{"formula": "Ga3CrO6", "sg": "P2_1/m", "xc": "r2SCAN+U", "remark": "with most of the surface rearranged", "mean specific surface energy of the Wulff polyhedron [J m⁻²]": 0.97, "area fraction of the dominant facet family in the Wulff shape [%]": 51, "flatness of the Wulff construction": 1.81, "crystal elongation from the Wulff construction": 1.06, "Wadell sphericity of the Wulff polyhedron": 0.78, "formation energy of a 5-nanometer particle [eV/atom]": -2.128}
{"formula": "CsBa2LaGe4", "sg": "Pmmn", "xc": "r2SCAN", "ρ_calc [g/cm^3]": 5.28, "formation energy ΔEcp relative to the most competing phases [meV per atom]": 69, "E_coh [eV/atom]": 3.63, "total DOS at the Fermi energy [per eV per atom]": 0.57}
{"formula": "Sc3HfCu8", "sg": "P4/mmm", "xc": "r2SCAN", "total magnetic moment per atom [Bohr magnetons per atom]": 0.00}
{"formula": "(001)-oriented Y5Hf3N8 surface", "sg": "P4/mmm", "xc": "r2SCAN", "specific surface energy [J m⁻²]": 1.28}
{"formula": "Cs2LiY3Se6", "sg": "P321", "xc": "r2SCAN+rVV10", "calculated band-gap energy [eV]": 2.28}
{"formula": "Hf3Pb2CN", "sg": "R3m", "xc": "r2SCAN", "total magnetic moment per atom [Bohr magnetons per atom]": 0.00}
{"formula": "Tc3GeAs6", "sg": "R-3m", "xc": "r2SCAN+rVV10", "mean atomic volume [Å^3/atom]": 16.5}
{"formula": "B2SeS", "sg": "Cm", "xc": "HSE06", "mean atomic volume [Å^3/atom]": 18.0}
{"formula": "HfMnPb", "sg": "P4/nmm", "xc": "r2SCAN", "calculated band-gap energy [eV]": 0.00}
{"formula": "ordered Mg0.25Hg0.25Zn0.5Te", "sg": "I-4", "xc": "r2SCAN+rVV10", "total magnetic moment per atom [Bohr magnetons per atom]": 0.00}
{"formula": "NaBi3O8", "sg": "C2/m", "xc": "r2SCAN+rVV10", "modulus of rigidity (G) [GPa]": 57, "tensile modulus [GPa]": 145}
{"formula": "PdSbO4", "sg": "Cmmm", "xc": "r2SCAN", "ferromagnetic stabilization energy relative to the lowest competing magnetic order [meV per magnetic atom]": -18.1}
{"formula": "YbWO4", "sg": "Pbcn", "xc": "r2SCAN", "E_f [eV/atom]": -2.86}
{"formula": "Zn2GaPN4", "sg": "I-4", "xc": "r2SCAN", "E_f [eV/atom]": -0.59}
{"formula": "Sr3Sc2N4", "sg": "Pnna", "xc": "HSE06", "calculated minimum direct energy gap [eV]": 2.79, "calculated band gap with SOC [eV]": 2.72}
{"formula": "Ba3Ru8O24", "sg": "P2/m", "xc": "r2SCAN", "B0 [GPa]": 73}
{"formula": "Ag8Mg16Ga7SnPS31", "sg": "Cm", "xc": "r2SCANh", "calculated band-gap energy [eV]": 1.80}
{"formula": "InGeAsS", "sg": "P6_3mc", "xc": "r2SCAN+rVV10", "mean atomic volume [Å^3/atom]": 25.1}
{"formula": "CsTi2(PO4)3", "sg": "R-3c", "xc": "r2SCAN", "energy gain on self-trapping of an excess electron [eV]": 0.68, "depth of the electron polaron state below the conduction band minimum [eV]": 1.56}
{"formula": "ordered Hg0.5Zn0.5Te0.25Se0.75", "sg": "C2", "xc": "r2SCAN+rVV10", "mean atomic volume [Å^3/atom]": 26.8}
{"formula": "Cs3LaH6", "sg": "Fm-3m", "xc": "an estimate of Ce³⁺'s light (PBEsol ΔSCF and a learned potential's force constants, scaled to measurement)", "estimated Ce³⁺ 5d–4f photoluminescence (PL) energy [eV]": 2.01}
{"formula": "gallium borate", "sg": "C2/c", "xc": "r2SCAN", "modulus of rigidity (G) [GPa]": 35, "tensile modulus [GPa]": 88}
{"formula": "(001)-oriented Sn(SO4)F2 surface", "sg": "P4/n", "xc": "r2SCAN+rVV10", "ionization potential (semilocal DFT) [eV]": 10.37, "E_vac − E_CBM (semilocal DFT) [eV]": 5.07}
{"formula": "Li2MgSiTe3Se", "sg": "Cm", "xc": "r2SCAN+rVV10", "ρ_calc [g/cm^3]": 3.91, "formation energy ΔEcp relative to the most competing phases [meV per atom]": 39, "E_coh [eV/atom]": 3.32}
{"formula": "Cd2Al6Te11", "sg": "P2_1", "xc": "HSE06", "calculated minimum direct energy gap [eV]": 2.17, "calculated band gap with SOC [eV]": 1.84}
{"formula": "SbSi6N7", "sg": "P31c", "xc": "DD-RSH-CAM", "calculated Eg (DD-RSH-CAM) [eV]": 3.97}
{"formula": "Co2Pd3", "sg": "I4/mmm", "xc": "r2SCAN", "E_f [eV/atom]": 0.01}
{"formula": "KGaSb2", "sg": "P4_2/mnm", "xc": "r2SCAN+rVV10", "ρ_calc [g/cm^3]": 4.46, "E_coh [eV/atom]": 2.78}
{"formula": "RbScTe2", "sg": "P63/mmc", "xc": "r2SCAN+rVV10", "mean atomic volume [Å^3/atom]": 33.8}
{"formula": "WPtSi4", "sg": "Cmce", "xc": "r2SCAN", "modulus of rigidity (G) [GPa]": 91, "tensile modulus [GPa]": 230}
{"formula": "ordered Hf0.25Ti0.75O2", "sg": "P2/c", "xc": "r2SCAN+rVV10", "ρ_calc [g/cm^3]": 6.01, "formation energy ΔEcp relative to the most competing phases [meV per atom]": 3, "E_coh [eV/atom]": 7.18}
{"formula": "scandium vanadate", "sg": "P2/c", "xc": "r2SCAN", "modulus of rigidity (G) [GPa]": 44, "tensile modulus [GPa]": 121}